{"compound": "CsCaAlTe3", "space_group": "Cmcm", "method": "r2SCAN+rVV10", "formation energy [eV/atom]": -1.28}
{"compound": "cotunnite-type PbBr2", "space_group": "Pnma", "method": "r2SCAN+rVV10", "formation energy [eV/atom]": -1.05, "observed": "formation enthalpy = -66.3 kcal/mol (298 K)"}
{"compound": "Ca5As3H", "space_group": "P63/mcm", "system": "no spin", "method": "hybrid DFT (HSE06)", "formation energy [eV/atom]": -1.20}
{"compound": "tetragonal TiH2", "method": "DFT (r2SCAN)", "formation energy [eV/atom]": -0.54, "observed": "formation enthalpy = -144 kJ/mol (the most negative of five values that differ by 15%)"}